Q: What does DFT-LDA give for hcp Ta in P63/mmc?
A: The atomic volume is 17.5 Å³/atom.
In the lab, Ta (P-421m) shows a volume of 18.41 Å³/atom (diffraction).

Task: estimate the r²SCAN result for rhombohedral Al2Ta5C3 in R-3m, rhombohedral (at 4 GPa).
Answer: atomic volume 13.4 Å³/atom